DFT results

We ran PBE+SOC on Lu (P63/mmc) and found that its electronic density of states near the Fermi level (within about 0.2 eV) is 1.646 states/eV per atom and its mean magnitude of the group velocity on the Fermi surface is 2.962 10⁵ m/s.

We ran PBEsol on Br$_{6}$K$_{2}$ScTl (Fm$\bar{3}$m, cubic) (at a pressure of 2 GPa) and found that its V/N is 33.9 A^3/atom.

We ran PBEsol on Se$_{4}$TiZr (P$\bar{4}$m2, tetragonal) and found that its cell parameter a is 4.501 Å, its c-axis length is 6.510 Å, its crystallographic density D$_{x}$ is 5.728 g/cm³, its ⟨d$_{NN}$⟩ is 2.615 Å, its shortest Ti–X distance (X in the first shell) is 2.584 Å and its maximum first-shell bond length around titanium is 2.584 Å.

When MoO$_{12}$W$_{3}$ (R$\bar{3}$, rhombohedral) (+2% (11$\bar{2}$0) biaxial strain) is calculated with PBE (remark: doubtful), the m$_{h}$* (harmonic average over directions) is 2.151 m_e and the elastic strain energy is 13.32 meV per atom.

When HfMgO$_{6}$SrTi (Pmm2, orthorhombic) is calculated with PBEsol, the electron effective mass is 0.77 m_e.

When an atomically thin sheet of tungsten telluride is calculated with CHGNet 0.3.0 (machine-learned potential) (remark: without LO-TO splitting), the highest phonon wavenumber at q = 0 (without LO–TO splitting) is 184 cm^-1.

We ran PBEsol on MoO$_{9}$W$_{2}$ (Cmmm, orthorhombic) (-3% (001) biaxial strain) and found that its V/N is 14.2 A^3/atom.

When manganese tantalate (P4$_{2}$/mnm, tetragonal) is calculated with r2SCAN, the magnetic moment per atom is 0.56 μB per atom.

We ran HSE06@PBE on In2SeS (R3m) (+1.5% uniaxial strain along [0001], other dimensions held) and found that its computed smallest direct gap is 1.195 eV.

We ran LAK on GaIn$_{3}$Se$_{2}$Te$_{2}$ (C2, monoclinic) (-0.8% strain applied along the [001] axis) and found that its V/N is 34.6 A^3/atom.

We ran GFN1-xTB (tight binding) on Ni$_{7}$PdSi$_{8}$ (Cm, monoclinic) (remark: doubtful: it relaxed to a cell whose proportions differ from the given one's by over 8%) and found that its V/N is 14.2 A^3/atom.

When Pb2TiSiO6 (P4/mmm) (at 2.5 GPa) is calculated with PBE, the dilatation ΔV/V is -1.309 %.

When B2 RuTi is calculated with WC, the electronic density of states near the Fermi level (within about 0.2 eV) is 0.254 states/eV per atom and the mean magnitude of the group velocity on the Fermi surface is 7.271 10⁵ m/s.

When AgCoSn$_{2}$ (Pmn2$_{1}$, orthorhombic) (keeping the CoAgGe$_{2}$ lattice) is calculated with PBEsol, the ⟨d$_{NN}$⟩ is 2.450 Å and the mean bond length between the Sn site and its 8 nearest neighbours is 2.640 Å.

We ran SevenNet-0 (machine-learned potential) on Hf$_{2}$O$_{8}$PbSi (P3m1, trigonal) (remark: without LO-TO splitting) and found that its highest phonon wavenumber at q = 0 (without LO–TO splitting) is 1024 cm^-1.

We ran PBEsol on PPt$_{2}$ (Fm$\bar{3}$m, cubic) and found that its crystallographic density D$_{x}$ is 15.14 g/cm³, its ⟨d$_{NN}$⟩ is 2.466 Å, its cell parameter a is 5.695 Å and its mean bond length between the Pt site and its 4 nearest neighbours is 2.466 Å.

We ran PET-OMAD-S+D3(BJ) (machine-learned potential) on MgN$_{4}$Si$_{2}$Zn (P2$_{1}$, monoclinic) and found that its V/N is 10.3 A^3/atom.

Experiment gives WN (P-6m2) a volume of 10.23 Å³/atom (diffraction). We ran PBEsol on tungsten mononitride (C2/m, monoclinic) and found that its V/N is 10.7 A^3/atom.

We ran LDA on Ge2SbGaTe5 (P3m1) (at 2 GPa) and found that its V/N is 26.4 A^3/atom.

When AgCoCu (Imm2, orthorhombic) is calculated with PET-OMat-S (machine-learned potential), the formation energy is 0.34 eV/atom.

When Mg2STe (P3m1) is calculated with PBEsol (remark: without LO-TO splitting), the highest phonon wavenumber at q = 0 (without LO–TO splitting) is 344 cm^-1.

We ran PET-MAD-S 1.6 (machine-learned potential) on GeO$_{8}$Si$_{3}$ (Cmmm, orthorhombic) (-3% (010) biaxial strain) (remark: without LO-TO splitting) and found that its highest phonon wavenumber at q = 0 (without LO–TO splitting) is 989 cm^-1.

When epsilon-Ti2N (P42/mnm) (+3% uniaxial strain along [100]) is calculated with PBE, the electronic density of states near the Fermi level (within about 0.2 eV) is 0.497 states/eV per atom, the elastic strain energy is 5.990 meV per atom and the uniaxial stress (tension positive) is 5.239 GPa.

When D023 hafnium trialuminide (+3% (110) biaxial strain) is calculated with LDA (VWN), the electronic density of states near the Fermi level (within about 0.2 eV) is 0.280 states/eV per atom.